Simulation summary

Formula; Space group; Case; measured; Theory; Result
Cd₈S₆SeTe; R3m, #160; under uniaxial strain of +1% in the [0001] direction; -; HSE06; "theoretical direct band gap 0.489 eV; energy relative to the unstrained structure 0.584 meV per atom; uniaxial stress (+ tensile, − compressive) 0.698 GPa"
W₂Ru; Cmmm, #65; -; -; MACE-MPA-0 (machine-learned potential); cell volume per atom 15.2 A^3/atom
Ti₃Hf; Amm2, #38; -; -; OFR2; formation enthalpy 0.04 eV atom⁻¹
KAgPbF₆; P312, #149; -; -; optB88-vdW; formation enthalpy -2.09 eV atom⁻¹
Li3BiSe3S; Cm; -; -; HSE06; theoretical direct band gap 1.629 eV
TiNbGaAl; Pmmm, #47; biaxially strained by +2% in the (100) plane; -; r²SCAN+SOC; cell volume per atom 16.2 A^3/atom
CsPbBr₃; I4/mcm, #140; biaxially strained by -0.8% in the (110) plane; unstrained CsPbBr3 (Pnma): volume = 39.66 Å³/atom (293 K, diffraction); PBEsol; cell volume per atom 38.8 A^3/atom
Ru₄ZrGe₃; Im3̄m, #229; -; -; PBEsol; "mean density of states in a window of roughly ±0.4 eV centred on E_F 0.335 states/eV per atom; Hill-averaged shear modulus G_H 74.73 GPa; E_VRH 202.2 GPa; Γ-point frequency of the computational cell's topmost phonon branch 271.7 cm^-1; alloy formation enthalpy from the Pm3̄m parent compounds RuGe and RuZr -25.46 meV per atom; Voigt-Reuss-Hill Poisson ratio ν_VRH 0.352"